{"formula": "Al2InGaO6", "sg": "R3", "case": "at 2 GPa", "xc": "PBEsol", "calculated band gap [eV]": 3.22}
{"formula": "HfSnSe2Te2", "case": "free-standing 2D crystal, in-plane ε_xx = ε_yy = -3%", "xc": "r2SCAN", "near-Fermi-level density of states (DOS, window half-width ≈ 0.2 eV) [states/eV per atom]": 0.232}
{"formula": "WSiC2", "sg": "P3m1", "xc": "PBE", "compression modulus [GPa]": 224}
{"formula": "TaNbN2", "sg": "Pc", "xc": "PBEsol", "mean atomic volume [Å^3/atom]": 10.7}
{"formula": "monoclinic PbMoS2Se2", "sg": "Cm", "xc": "LDA", "formation energy from the elements [eV per atom]": -0.40}
{"formula": "trigonal WReS3Se", "sg": "P3m1", "xc": "PBE+D3(BJ)", "near-Fermi-level density of states (DOS, window half-width ≈ 0.4 eV) [states/eV per atom]": 0.408}
{"formula": "GeSe2", "sg": "I-42d", "xc": "PBE", "elastic tensor component C33 [GPa]": 29.76, "elastic tensor component C44 [GPa]": 15.76, "polycrystalline Poisson's ratio ν (Hill average)": 0.220, "aggregate compressional wave velocity V_P [km s⁻¹]": 2.585, "isotropic aggregate V_S [km s⁻¹]": 1.550, "Debye temperature from elastic constants [K]": 165.0}
{"formula": "diamond cubic Sn", "case": "uniaxially strained by +0.8% along [001]", "experiment": "unstrained Sn (Fd-3m): volume = 34.19 Å³/atom (diffraction)", "xc": "GFN1-xTB (tight binding)", "mean atomic volume [Å^3/atom]": 34.5}
{"formula": "rock-salt CrN", "sg": "Fm-3m", "experiment": "Young's modulus = 400 GPa (B1-NaCl); CrN (Fm-3m): C11 = 540 GPa (film, X-ray diffraction strain analysis of a polycrystalline coating)", "xc": "PBEsol", "remark": "not the ground state", "near-Fermi-level density of states (DOS, window half-width ≈ 0.2 eV) [states/eV per atom]": 1.162, "average Fermi velocity [10⁵ m/s]": 2.500, "spin polarization P close to the Fermi level [%]": 55.75, "Voigt–Reuss–Hill shear modulus [GPa]": 97.51, "Hill-averaged Young's modulus [GPa]": 251.8, "elastic tensor component C11 [GPa]": 432.3}
{"formula": "HfNbN2", "sg": "P-6m2", "case": "+2% uniaxial strain along [11-20]", "xc": "r2SCAN", "near-Fermi-level density of states (DOS, window half-width ≈ 0.2 eV) [states/eV per atom]": 0.354, "average Fermi velocity [10⁵ m/s]": 4.560, "E_strain [meV atom⁻¹]": 6.332, "uniaxial stress (tension positive) [GPa]": 8.976}
{"formula": "h-BN", "sg": "P63/mmc", "case": "at 3 GPa", "experiment": "BN (hexagonal (h-BN), P63/mmc): smallest direct gap = 6.4 eV (film, 300 K, photocurrent spectroscopy)", "xc": "GW (G0W0 from PBE)", "calculated minimum vertical band gap [eV]": 4.854}
{"formula": "HfNBr", "case": "free-standing 2D crystal", "xc": "PET-OMat-S (machine-learned potential)", "remark": "without LO-TO splitting", "highest Γ-point phonon frequency [cm⁻¹]": 658}
{"formula": "orthorhombic ordered CsTa0.5Nb0.5O3", "sg": "Pmm2", "xc": "r2SCAN", "remark": "doubtful", "direction-averaged hole mass m_h (harmonic mean) [m₀]": 1.610}
{"formula": "MgAg2SiO4", "sg": "I-4", "xc": "PBEsol", "formation energy from the elements [eV per atom]": -1.80}
{"formula": "monoclinic Li2FeO3", "sg": "C2/m", "case": "biaxial ε_∥ = +1%, (001) plane", "xc": "PET-OMat-S (machine-learned potential)", "mean atomic volume [Å^3/atom]": 9.0}
{"formula": "Ge7C", "sg": "P3m1", "case": "-1.6% biaxial strain in the (0001) plane", "xc": "PBEsol", "E_strain [meV atom⁻¹]": 6.340, "direction-averaged in-plane stress σ_ip (positive for tension) [GPa]": -3.083}
{"formula": "monoclinic RuPtNi2Ge4", "sg": "Pm", "case": "biaxial ε_∥ = -0.75%, (010) plane", "xc": "PET-OMat-S (machine-learned potential)", "mean atomic volume [Å^3/atom]": 14.7}
{"formula": "orthorhombic CdIn", "sg": "Pmmn", "xc": "PBEsol", "near-Fermi-level density of states (DOS, window half-width ≈ 0.2 eV) [states/eV per atom]": 0.429}
{"formula": "CuAuZn2Ge2", "sg": "R3m", "xc": "PET-OMat-S (machine-learned potential)", "Voigt–Reuss–Hill shear modulus [GPa]": 16.03, "Hill-averaged Young's modulus [GPa]": 45.24, "elastic tensor component C11 [GPa]": 104.7, "elastic tensor component C12 [GPa]": 71.82, "elastic tensor component C13 [GPa]": 73.57, "elastic tensor component C33 [GPa]": 121.8}
{"formula": "hexagonal HfRuN2", "sg": "P-6m2", "xc": "PET-OMat-S (machine-learned potential)", "lowest ω_opt(Γ) (< 0 if imaginary) [cm⁻¹]": -394.7}
{"formula": "trigonal ZrSiC2", "sg": "P3m1", "xc": "MACE-MPA-0 (machine-learned potential)", "remark": "without LO-TO splitting", "highest Γ-point phonon frequency [cm⁻¹]": 701}
{"formula": "orthorhombic Al3AsSb2", "sg": "Imm2", "xc": "HSE06@PBE", "calculated minimum vertical band gap [eV]": 1.693}
{"formula": "2H-Si0.5Ge0.5", "case": "uniaxially strained by -1.5% along [1-100]", "xc": "GFN1-xTB (tight binding)", "E_strain [meV atom⁻¹]": 1.800, "uniaxial stress (tension positive) [GPa]": -1.661}
{"formula": "rhombohedral Al2O3", "sg": "R3m", "experiment": "Al2O3 (α, R-3c): band gap = 8.8 eV (direct)", "xc": "r2SCAN", "calculated minimum vertical band gap [eV]": 4.946}
{"formula": "Mg3Zn5S4Se4", "sg": "Pm", "xc": "PBEsol", "min. Se–1NN distance [Å]": 2.424, "longest Se bond length in the first coordination shell [Å]": 2.554}
{"formula": "tetragonal MgCl2", "sg": "P42/mnm", "case": "biaxial ε_∥ = +1%, (001) plane", "xc": "PBEsol+D3", "electron effective mass [m₀]": 0.37}
{"formula": "Li7BiO6", "sg": "R3", "case": "on the lattice of Li7NbO6", "xc": "PBE0@PBE", "calculated band gap [eV]": 4.95}
{"formula": "tetragonal CsPbBr3", "sg": "I4/mcm", "xc": "r2SCAN", "remark": "doubtful: it includes the strain energy of another functional's geometry", "formation energy from the elements [eV per atom]": -1.60}
{"formula": "orthorhombic ScSn2BiO6", "sg": "Imm2", "case": "biaxial ε_∥ = -3%, (001) plane", "xc": "PBE", "direction-averaged hole mass m_h (harmonic mean) [m₀]": 0.915, "E_strain [meV atom⁻¹]": 15.63, "direction-averaged in-plane stress σ_ip (positive for tension) [GPa]": -5.192}
{"formula": "trigonal Hf3Nb3C4", "sg": "P3m1", "xc": "r2SCAN", "a [Å]": 3.216, "lattice parameter c [Å]": 15.79, "volumetric mass density [g/cm3]": 10.12, "⟨d_NN⟩ [Å]": 2.207}
{"formula": "tetragonal EuPb3", "sg": "P4/mmm", "case": "shear strain of +3.6% between the [110] and [001] directions", "xc": "PBEsol", "⟨d_NN⟩ [Å]": 3.380, "min. Eu–1NN distance [Å]": 3.380, "longest Eu bond length in the first coordination shell [Å]": 3.468}
{"formula": "monoclinic SnPtS4", "sg": "C2/m", "case": "uniaxially strained by +3% along [001]", "xc": "PBE+D3(BJ)", "direction-averaged hole mass m_h (harmonic mean) [m₀]": 0.714, "E_strain [meV atom⁻¹]": 7.549, "uniaxial stress (tension positive) [GPa]": 3.921}